RhNiAl2 (Pmma, no. 51) by SevenNet-l3i5 (machine-learned potential) (remark: without LO-TO splitting) => ω_max(Γ) 358 cm-1
YCd2SbO6 (R3), on the lattice of YCd2BiO6 by HSE06 (remark: without LO-TO splitting) => ω_max(Γ) 674 cm-1
ordered MgSe0.2Te0.8 (I-4m2, no. 119) by PBEsol (remark: without LO-TO splitting) => ω_max(Γ) 288 cm-1
RuRh2Ag (P4/mmm) by MACE-MPA-0 (machine-learned potential) (remark: without LO-TO splitting) => ω_max(Γ) 173 cm-1
CsYW2O8 (P-3m1, no. 164) by PET-MAD-S 1.6 (machine-learned potential) (remark: without LO-TO splitting) => ω_max(Γ) 968 cm-1
Zr4CN (Cmmm, no. 65), -1% biaxial strain parallel to (010) by HSEsol (remark: without LO-TO splitting) => ω_max(Γ) 633 cm-1
MoAlGe (P3_212, no. 153) by HSE06 (remark: without LO-TO splitting) => ω_max(Γ) 370 cm-1
Al3PSb2 (I-4m2, no. 119), -0.5% biaxial strain parallel to (110) by r²SCAN (remark: without LO-TO splitting) => ω_max(Γ) 390 cm-1
Ir2Si3 (P-3m1, no. 164) by PET-OMat-S (machine-learned potential) (remark: without LO-TO splitting) => ω_max(Γ) 326 cm-1
SrO2 (Cmcm) by r²SCAN (remark: without LO-TO splitting) => ω_max(Γ) 888 cm-1 [experimental value: SrO2 (I4/mmm): highest zone-centre phonon 865 cm⁻¹ (powder, Raman)]
NbPdPt (I4mm) by PET-OMat-S (machine-learned potential) (remark: without LO-TO splitting) => ω_max(Γ) 193 cm-1
In3Ga2As2Bi3 (R3m, no. 160), at the lattice parameters of In3Ga2As2Sb3 by PBEsol (remark: without LO-TO splitting) => ω_max(Γ) 247 cm-1
AlB2-type MgB2 (P6/mmm, no. 191), [1-100], [11-20] shear strain component = +1.5% by CHGNet 0.3.0 (machine-learned potential) (remark: without LO-TO splitting) => ω_max(Γ) 528 cm-1
ZnTe (P6_422, no. 181), uniaxially strained by +0.75% along [0001] by PET-MAD-S 1.6 (machine-learned potential) (remark: without LO-TO splitting) => ω_max(Γ) 187 cm-1 [experimental value: unstrained ZnTe (zinc blende, F-43m): highest zone-centre phonon 177 cm⁻¹ (single crystal, 300 K, off-resonance Raman)]
YIrH6 (R-3m, no. 166) by PET-OMat-S (machine-learned potential) (remark: without LO-TO splitting) => ω_max(Γ) 2172 cm-1
GaPSe4 (P-42c), at 1 GPa by HSE06+D3 (remark: without LO-TO splitting) => ω_max(Γ) 469 cm-1
TiAlSe (P4/nmm, no. 129), at the lattice parameters of ZrAlSe by HSE06 (remark: without LO-TO splitting) => ω_max(Γ) 384 cm-1
ordered Ga0.2Al0.8P0.2Sb0.8 (R3m, no. 160), +3% biaxial strain parallel to (0001) by MACE-MPA-0 (machine-learned potential) (remark: without LO-TO splitting) => ω_max(Γ) 377 cm-1
ordered In0.2Ga0.8P0.4As0.6 (R3m, no. 160), +2.4% biaxial strain parallel to (0001) by GFN1-xTB (tight binding) (remark: without LO-TO splitting) => ω_max(Γ) 350 cm-1
LaZnSi (I41md) by PBEsol (remark: without LO-TO splitting) => ω_max(Γ) 319 cm-1
TaZrMn4 (F-43m, no. 216), at the lattice parameters of HfZrMn4 by SevenNet-l3i5 (machine-learned potential) (remark: without LO-TO splitting) => ω_max(Γ) 219 cm-1
Nb3S5Te (Cm) by rVV10 (remark: without LO-TO splitting) => ω_max(Γ) 358 cm-1
YScPtPd (F-43m, no. 216) by PBEsol (remark: without LO-TO splitting) => ω_max(Γ) 211 cm-1
TaNbPt2Pd8 (C2/m), +4.5% uniaxial strain along [100], other dimensions held by PBEsol (remark: without LO-TO splitting) => ω_max(Γ) 196 cm-1
1T-SnSe2 (P-3m1) by HSE06+D3 (remark: without LO-TO splitting) => ω_max(Γ) 259 cm-1
CuAuAg4 (C2/m, no. 12) by PET-MAD-S 1.6 (machine-learned potential) (remark: without LO-TO splitting) => ω_max(Γ) 177 cm-1
AuCoO2 (P6_3/mmc, no. 194) by HSE06 (remark: without LO-TO splitting) => ω_max(Γ) 711 cm-1
PbSn5Se6 (C2/m, no. 12) by PBEsol (remark: without LO-TO splitting) => ω_max(Γ) 143 cm-1
Sr2TeBr2 (R-3m, no. 166) by MACE-MPA-0+D3(BJ) (machine-learned potential) (remark: without LO-TO splitting) => ω_max(Γ) 152 cm-1
ordered CdS0.2Se0.6Te0.2 (R3m, no. 160) by PBEsol (remark: without LO-TO splitting) => ω_max(Γ) 273 cm-1
Al3P2As (P-4m2), at 1 GPa by PBEsol (remark: without LO-TO splitting) => ω_max(Γ) 467 cm-1
phi-AgIn2 (I4/mcm, no. 140), (001) in-plane biaxial strain of -3%, no out-of-plane cell relaxation by PET-MAD-S 1.6 (machine-learned potential) (remark: without LO-TO splitting) => ω_max(Γ) 183 cm-1